Calculated properties

PET-OMat-S (machine-learned potential) gives the (11-20) face of I1 P1 Sr1 Zr1 (space group R3m) (4.0-Å-thick slab) a surface energy of 0.6 J/m².

PBEsol predicts that the (010) face of Cl2 H3 Rb5 (space group C2/m) (4.3-Å-thick slab) (remark: doubtful: the cells may differ in a second way, such as a distortion that only some of them made, so their differences needn't come from the stated change) has an electron affinity of 0.8 eV.

r2SCAN predicts that a calcium atom occupying a barium lattice site in Ba4 O3 (space group P-43m) (substitution level 1/16) has a substitution energy of -0.2 eV.

PBEsol+D3(BJ) gives Al2 As2 K1 O1 Rb1 (space group P-1) (remark: doubtful: it includes the strain energy of another functional's geometry) an energy of mixing from Rb2Al2As2O and K2Al2As2O in the C2/m structure of 3.936 meV/atom.

r2SCAN gives Ag substituting for Mg in Mg4P6N12S (space group I-43m) (25% Ag) a lattice constant a of 8.326 Å, a mean distance from the doped site to its 3 nearest neighbours of 2.279 Å and a change in volume per atom of 1.474 %.

HSE06 gives the (10-10) surface of WCo5 (space group P-62m) (3.8 Å film) (remark: doubtful: the cells may be in different spin or electronic states, so their differences needn't come from the stated change) a net magnetic moment of 1.7 μB per atom.

PBEsol+DMFT predicts that a zinc atom occupying a cobalt lattice site in Co3 Pt1 Sc2 (space group R-3m) (doped with 8.33% zinc) has a largest lasting moment of a d shell in the paramagnet of 0.371 μB and a largest instantaneous moment of a d shell of 1.487 μB.

r2SCAN gives neutral fluorine in an interstitial position in Ge1 Si5 Sn6 (space group Pm) (supercell size: 24 atoms, reference: pure elements) a formation energy of -2.2 eV.

r2SCAN gives Ba1 C2 Ca1 O6 (space group P21/m) a lattice constant a of 6.541 Å, a lattice constant b of 5.248 Å, a lattice constant c of 8.092 Å, a density of 3.703 g/cm³, a mean distance to the nearest neighbour of 1.532 Å and a β of the conventional cell of 106.2 °. In the lab, it shows a = 6.55, b = 5.244, c = 8.109 Å (barytocalcite, monoclinic, single crystal, 293 K, single-crystal XRD, on the paper's own axes) and a density of 3.66 g/cm³ (barytocalcite, measured specific gravity, natural mineral).

GFN1-xTB (tight binding) gives a neutral S vacancy (next to 2 Mo and 1 W) in a sheet of NbW2Mo2S10 (30-atom cell) a calculated widest gap near the Fermi level of 0.540 eV and a calculated gap between filled and empty levels of 0.081 eV.

EV93 predicts that S2 Sc2 Te1 (space group Immm) has a hole mass (harmonic mean over directions) of 0.302 m_e.

MACE-MPA-0 (machine-learned potential) gives Br1 Ca1 I2 Rb1 (space group P21/m) a bulk modulus of 9 GPa.

HSE06 gives the (101) face of Co1 Cu4 Pt5 (space group P4/mmm) (10.8-Å-thick slab) (remark: doubtful: the cells may differ in a second way, such as a distortion that only some of them made, so their differences needn't come from the stated change) a work function of 4.9 eV.

HSE06 gives a neutral cobalt vacancy in C1 Co1 Cu1 La2 (space group P4/mmm) (supercell of 30 atoms) a density of states within about 0.4 eV of the Fermi level of 0.493 states/eV per atom.

rVV10 predicts that Ru1 Ta5 (space group P4/mmm) has a density of states within about 0.4 eV of the Fermi level of 0.769 states/eV per atom.

MACE-MPA-0 (machine-learned potential) gives a strontium atom occupying a barium lattice site (site 1 of 2) in barium titanate (space group C2221) (substitution level 1/6) a substitution energy of 0.0 eV.